DFT results

When Bi$_4$GaGe$_4$O$_{14}$(AsO$_4$) (space group P$\bar{1}$) is calculated with r2SCANh, the average volume per atom is 15.0 Å³/atom. When ThNi$_3$ (space group P6$_3$/mmc) is calculated with r2SCAN+rVV10, the average volume per atom is 15.0 Å³/atom. We ran hybrid DFT (HSE06) on Bi$_2$SbO$_6$ (space group C2/c) and found that its average volume per atom is 13.6 Å³/atom. When Ti9Hg2C6F4 (space group P-31m) is calculated with DFT (PBEsol), the average volume per atom is 14.1 Å³/atom. When TaNb2O6 (space group P21/c) is calculated with DFT (r2SCAN), the average volume per atom is 11.8 Å³/atom. When Ti$_2$VPbSnC$_2$ (space group P3m1) is calculated with DFT (r2SCAN), the average volume per atom is 15.5 Å³/atom. When InPaO3 (space group Pm-3m) is calculated with DFT (r2SCAN), the average volume per atom is 16.8 Å³/atom. When KTlLa$_2$Se$_4$ (space group P2/m) is calculated with r2SCAN+rVV10, the average volume per atom is 31.8 Å³/atom. We ran DFT (r2SCAN) on Hf$_2$TiAl (space group I4/mmm) and found that its average volume per atom is 19.2 Å³/atom. When hP12-tungsten diboride (space group P6$_3$/mmc) is calculated with DFT (r2SCAN), the average volume per atom is 9.1 Å³/atom. In the lab, WB2 (P63/mmc) shows a volume of 8.91 Å³/atom (diffraction). When Tb$_6$Zr$_6$N$_{11}$ (space group Cm) is calculated with DFT (r2SCAN), the average volume per atom is 13.9 Å³/atom. When Ca$_5$In$_2$Te$_6$ (space group R$\bar{3}$m) is calculated with DFT (r2SCAN), the average volume per atom is 33.3 Å³/atom. When chromic phosphate (space group C2/m) is calculated with DFT (r2SCAN), the average volume per atom is 10.4 Å³/atom. In experiments on CrPO4 (Imma), the volume is 11.74 Å³/atom (diffraction). We ran r2SCAN+rVV10 on CeTeCl (space group Pnma) and found that its average volume per atom is 27.5 Å³/atom. When cubic Laves phase HfW$_2$ is calculated with DFT (PBEsol), the average volume per atom is 17.9 Å³/atom. Experiment gives it a volume of 18.28 Å³/atom (diffraction). We ran DFT (r2SCAN) on pyrite-type CdS$_2$ and found that its average volume per atom is 21.3 Å³/atom.